Calculated properties

In6NP4As (No. 146), +2% (0001) biaxial strain / DFT-r2SCAN / cell parameter a: 7.208 Å / unit-cell parameter c: 19.82 Å / density ρ: 5.036 g/cm^3 / mean NN distance: 2.422 Å / shortest P–neighbor distance in the first coordination shell: 2.535 Å / d_max from P to its first coordination shell: 2.607 Å
lonsdaleite silicon, +3% (10-10) biaxial strain / DFT-PBEsol / total energy per atom referenced to zero strain: 22.58 meV per atom / average in-plane stress (σxx + σyy)/2 (tensile > 0): 5.779 GPa
Al2CaTe4 (No. 66) / DFT-PBEsol / formation energy from the elements: -0.76 eV/atom
Mg2VO3 (C2/m) / DFT-r2SCAN / K0: 175 GPa
Pb4MgSe4S (No. 71) / DFT-PBEsol (remark: doubtful: the cell and its end members may not have kept one structure) / enthalpy of mixing ΔH_mix from the Immm end members MgPb4S5 and MgPb4Se5: 2.203 meV per atom
fct iron platinum, P = 12 GPa / DFT-PBEsol / atomic volume: 12.8 Å3/atom; vs expt.: FePt (P4/mmm) at ambient pressure: volume 13.80 Å³/atom (diffraction)
ZrCdGeO5 (No. 15) / HISS / theoretical Eg (direct): 5.539 eV
TiPH (No. 216) / DFT-r2SCAN (remark: doubtful) / lowest Γ-point phonon frequency excluding acoustic modes (imaginary reported as negative): -501.8 cm-1
ordered SrSe0.5Te0.5 (No. 160) / TPSSh / theoretical band-gap energy: 2.47 eV
Zn3Hf (No. 139) / DFT-PBEsol / theoretical band-gap energy: 0.00 eV
manganese aluminum (No. 221), -1.6% (110) biaxial strain / optPBE-vdW / lowest Γ-point phonon frequency excluding acoustic modes (imaginary reported as negative): 319.6 cm-1
Ir2Mg2P (No. 127) / DFT-HSE06 / electronic DOS in a window of about ±0.2 eV centered on the Fermi energy: 0.352 states/eV per atom
AlZn2Nb (No. 123) / DFT-PBEsol / second-order elastic constant C13: 86.87 GPa / second-order elastic constant C33: 236.8 GPa / second-order elastic constant C44: 103.9 GPa / ν_VRH: 0.230 / polycrystalline longitudinal sound velocity: 6.085 km s⁻¹ / S-wave velocity of the polycrystalline material: 3.603 km s⁻¹
Cd2Sn2SSe3 (No. 160) / DFT-PBEsol (remark: without LO-TO splitting) / ω_max(Γ): 206 cm-1
Sn3ZnSeTe3 (Amm2) / DFT-PBEsol / formation energy from the elements: -0.29 eV/atom
Mg6GeO8 (No. 225) / DFT (LDA) (remark: doubtful: it includes the strain energy of another functional's geometry) / formation energy from the elements: -2.94 eV/atom
NbTaBi2O8 (No. 3) / DFT-PBEsol (remark: without LO-TO splitting) / ω_max(Γ): 744 cm-1
BiLi2Rb (No. 166) / PET-MAD-S 1.6 (machine-learned potential) (remark: without LO-TO splitting) / ω_max(Γ): 368 cm-1
ordered Cd0.25Zn0.75Se (No. 6) / DFT-r2SCAN / atomic volume: 24.2 Å3/atom
Pd2CaPAs (No. 107) / LDA (VWN) / electronic DOS in a window of about ±0.2 eV centered on the Fermi energy: 0.385 states/eV per atom
K3Rb3OSe2 (No. 42), lattice parameters set to Rb3K3OTe2 values / DFT-r2SCAN / mean NN distance: 2.839 Å / mean distance d_avg of the 12 nearest atoms from the Se site: 3.855 Å
FeIn2Cu3S6 (No. 5) / PET-OMat-S (machine-learned potential) (remark: not the ground state) / formation energy from the elements: -0.43 eV/atom
Pt2TiZrSi2 (No. 115), -2.4% equibiaxial strain in (100), other strain components zero / DFT-PBEsol (remark: without LO-TO splitting) / ω_max(Γ): 385 cm-1
trimanganese silicide (No. 223) / DFT-r2SCAN (remark: doubtful) / ν_VRH: 0.391 / polycrystalline longitudinal sound velocity: 7.343 km s⁻¹ / S-wave velocity of the polycrystalline material: 3.109 km s⁻¹ / Debye temperature derived from elastic moduli: 465.9 K
Sn2VS3Se3 (No. 146) / r2SCAN+D3(BJ)-ATM+SOC / electronic DOS in a window of about ±0.2 eV centered on the Fermi energy: 0.282 states/eV per atom
NiAs-type BaO (P63/mmc), started as P63/mmc / BLYP / theoretical band-gap energy: 2.50 eV; vs expt.: BaO (rocksalt, Fm-3m): band gap 4.0 eV
ordered InP0.25As0.75 (No. 115) / DFT-PBEsol (remark: without LO-TO splitting) / ω_max(Γ): 299 cm-1
PtB (I4/mmm) / HISS+SOC / theoretical band-gap energy: 0.00 eV
Ta2TiCo9 (P-3m1) / r2SCAN+SOC / atomic volume: 11.5 Å3/atom
NbRb2SeBr5 (No. 107) / DFT-PBEsol (remark: doubtful) / average high-frequency dielectric constant: 4.570 / long-wavelength index of refraction (isotropic average): 2.138
ordered AlAs0.5P0.5 (No. 160) / DFT-PBEsol / hole effective mass mh* harmonically averaged over directions: 0.309 m0 / arithmetic mean of the Voigt and Reuss shear moduli: 42.53 GPa / Young's modulus (Voigt–Reuss–Hill average): 108.2 GPa / second-order elastic constant C11: 144.3 GPa / second-order elastic constant C12: 51.17 GPa
CuTlTe2 (I-42d) / DFT-PBEsol / electronic DOS in a window of about ±0.2 eV centered on the Fermi energy: 0.125 states/eV per atom / arithmetic mean of the Voigt and Reuss shear moduli: 17.04 GPa / Young's modulus (Voigt–Reuss–Hill average): 45.48 GPa / second-order elastic constant C11: 59.44 GPa / second-order elastic constant C12: 39.46 GPa / second-order elastic constant C13: 38.48 GPa